{"formula": "Ti2Al3Pt3", "sg": "R-3m, rhombohedral", "case": "superlattice with 1/1 periodicity", "xc": "r²SCAN", "formation energy from the elements [eV per atom]": -0.81}
{"formula": "Ca2Pd4SnGeSi2", "sg": "P4mm", "case": "1 + 1 superlattice", "xc": "MACE-MPA-0 (machine-learned potential)", "formation energy from the elements [eV per atom]": -0.74}
{"formula": "MnCuCo4Sn2", "sg": "P4/mmm, tetragonal", "case": "superlattice with 1/1 periodicity", "xc": "BLYP", "remark": "doubtful: it includes the strain energy of another functional's geometry", "formation energy from the elements [eV per atom]": 0.34}
{"formula": "SrSbO2Cl", "sg": "P2_1/m, monoclinic", "xc": "optB88-vdW", "remark": "doubtful: it includes the strain energy of another functional's geometry", "formation energy from the elements [eV per atom]": -2.29}
{"formula": "Pd5Ru", "sg": "Cmmm, orthorhombic", "xc": "PBEsol", "formation energy from the elements [eV per atom]": 0.11}
{"formula": "Fe3Ru", "sg": "P63/mmc", "xc": "TM", "remark": "doubtful: it includes the strain energy of another functional's geometry", "formation energy from the elements [eV per atom]": 0.15}
{"formula": "V4Cr", "sg": "R-3m, rhombohedral", "xc": "LDA", "remark": "doubtful: it includes the strain energy of another functional's geometry", "formation energy from the elements [eV per atom]": -0.02}
{"formula": "TaSnS3Se", "sg": "Pmc21", "xc": "HSE06", "remark": "doubtful: it includes the strain energy of another functional's geometry", "formation energy from the elements [eV per atom]": -0.52}
{"formula": "Cs5KSbAs", "sg": "P-6m2, hexagonal", "case": "superlattice with 1/1 periodicity", "xc": "PBEsol", "formation energy from the elements [eV per atom]": -0.33}
{"formula": "Mg4Ag6InHg", "sg": "P2/m, monoclinic", "case": "superlattice with 1/1 periodicity", "xc": "HSE06", "remark": "doubtful: it includes the strain energy of another functional's geometry", "formation energy from the elements [eV per atom]": -0.19}
{"formula": "aluminum diboride", "sg": "P6/mmm, hexagonal", "xc": "RPA@r²SCAN", "formation energy from the elements [eV per atom]": -0.05, "measured": "formation enthalpy = -67 kJ/mol, or -0.231 eV/atom (hexagonal)"}
{"formula": "Sr2HgSn", "sg": "P4/mmm, tetragonal", "xc": "r²SCAN", "formation energy from the elements [eV per atom]": -0.69}
{"formula": "MnCoPtGa", "sg": "F-43m, cubic", "xc": "r²SCAN", "remark": "doubtful: it includes the strain energy of another functional's geometry", "formation energy from the elements [eV per atom]": -0.55}
{"formula": "cadmium titanium oxide", "sg": "R3c, rhombohedral", "xc": "MACE-MPA-0+D3(BJ) (machine-learned potential)", "formation energy from the elements [eV per atom]": -2.43, "measured": "CdTiO3 (R-3): formation enthalpy = -1231 kJ/mol, or -2.551 eV/atom (298 K, Barin's thermochemical tables)"}
{"formula": "FeCoRuGe", "sg": "R-3m, rhombohedral", "case": "superlattice with 2/2 periodicity", "xc": "BLYP", "remark": "doubtful: it includes the strain energy of another functional's geometry", "formation energy from the elements [eV per atom]": 0.03}
{"formula": "Pb3SnS4", "sg": "Pmm2, orthorhombic", "xc": "PET-OMAD-S (machine-learned potential)", "formation energy from the elements [eV per atom]": -0.53}